First-principles data

PET-OMat-S (machine-learned potential) run on tetragonal Ru2SnPb3O9 (P4/mmm) finished: mean atomic volume = 13.2 Å^3/atom
rigid-ion Morse (force field) run on MgCoTi2O6 (R3) finished: G_VRH = 75.47 GPa, Hill Young's modulus EH = 195.8 GPa, c11 = 319.9 GPa, c12 = 125.8 GPa, c13 = 77.53 GPa, c33 = 261.7 GPa
GGA-PBE run on tetragonal Cr4SiSb2 (I4/mcm) finished: a = 9.692 Å, unit-cell parameter c = 4.666 Å
GGA-PBEsol run on monoclinic SnSi2O6 (C2/c), -0.5% biaxial strain parallel to (100) finished: longest O bond length in the first coordination shell = 1.680 Å, εzz (z normal to the (100) plane) = 0.331 %
LDA run on Ba2Ge2Se3Te3 (Cm) finished: mean density of states in a window of roughly ±0.2 eV centred on EF = 0.356 states/eV per atom
EAM (force field) run on CsCl-type TiAu finished: bulk modulus B = 132 GPa
PET-OMat-S (machine-learned potential) run on orthorhombic RuTi2TaSi4 (Pmmm) finished: lowest optical phonon frequency at Γ (imaginary shown as negative) = -148.8 cm⁻¹
MACE-MPA-0 (machine-learned potential) run on orthorhombic Ta2Li2P3Cl3 (Amm2) (remark: doubtful: it relaxed to a cell whose proportions differ from the given one's by over 8%; without LO-TO splitting) finished: highest-frequency Γ mode without LO–TO splitting = 376 cm⁻¹
PBE+D3(BJ) run on GaB5N4P2 (Cm), at 1 GPa finished: a = 14.68 Å, lattice parameter b = 2.803 Å, unit-cell parameter c = 8.763 Å, density = 2.825 g/cm^3, mean nearest-neighbour (NN) spacing = 1.569 Å, smallest first-neighbour distance of gallium = 1.819 Å
Tersoff (force field) run on 24R-carborundum (R3m), -0.75% biaxial strain parallel to (0001) finished: mean atomic volume = 9.9 Å^3/atom; vs measured: unstrained SiC (24-layer polytype, R3m): volume = 10.37 Å³/atom (diffraction)
HSE run on CuAlS2 (I-42d), on the lattice of CuAlSe2 finished: theoretical minimum direct energy gap = 2.364 eV; vs measured: unstrained CuAlS2 (chalcopyrite, I-42d): band gap = 3.49 eV (direct)
PBE+D4 run on tetragonal ZnSrNF (P4/nmm) (remark: doubtful) finished: orientationally averaged effective hole mass (harmonic average) = 0.738 mₑ
GGA-PBEsol run on rhombohedral ordered In0.5Al1.5O3 (R-3), 12% unlike-species pairs, R3 ordering finished: formation energy = -2.69 eV atom⁻¹
GGA-PBEsol run on ilmenite MnCoO3, +0.8% biaxial strain parallel to (0001) (remark: not the ground state) finished: εzz (z normal to the (0001) plane) = -0.796 %
PBE+D3 run on tetragonal aurous bromide (P42/ncm), +1.2% biaxial strain parallel to (001) finished: mean atomic volume = 26.4 Å^3/atom; vs measured: unstrained AuBr (P42/ncm): volume = 28.02 Å³/atom (diffraction)
WC run on cubic elemental silicon (Ia-3), at a pressure of 3 GPa finished: mean atomic volume = 17.5 Å^3/atom; vs measured: Si (Ia-3) at ambient pressure: volume = 18.26 Å³/atom (diffraction)
GFN1-xTB (tight binding) run on CoNiSi2 (Pmn21), -0.5% biaxial strain in the (100) plane finished: mean atomic volume = 12.8 Å^3/atom
GGA-PBEsol run on tetragonal ordered Ga0.8Al0.2As (I-4), -0.8% biaxial strain parallel to (001) finished: electron band mass = 0.05 mₑ
GGA-PBE run on Cd2PCl, two-dimensional crystal, +1.6% in-plane uniaxial strain perpendicular to the shortest lattice vector finished: mean nearest-neighbour (NN) spacing = 2.564 Å, thickness d from the bottommost to the topmost atom = 3.807 Å, smallest first-neighbour distance of chlorine = 2.759 Å, longest Cl bond length in the first coordination shell = 2.819 Å, in-plane lateral strain = -1.204 %
PET-MAD-S 1.6 (machine-learned potential) run on Cd2HgSeTe2 (P3m1), +1.5% biaxial strain in the (0001) plane finished: mean atomic volume = 33.9 Å^3/atom
PW91+U run on CsMnI3 (P63/mmc) finished: theoretical energy band gap = 3.08 eV
r²SCAN run on tetragonal Ga8CoY2 (P4/mmm), ε_[001] = +2%, uniaxial finished: mean density of states in a window of roughly ±0.4 eV centred on EF = 0.327 states/eV per atom, strain energy = 3.148 meV atom⁻¹, uniaxial tensile stress (negative in compression) = 2.909 GPa
r²SCAN run on hexagonal AgScO2 (P63/mmc) (remark: without LO-TO splitting) finished: highest-frequency Γ mode without LO–TO splitting = 674 cm⁻¹
rVV10 run on trigonal ordered Hf0.75Ti0.25S2 (P-3m1) (remark: doubtful) finished: electron band mass = 1.17 mₑ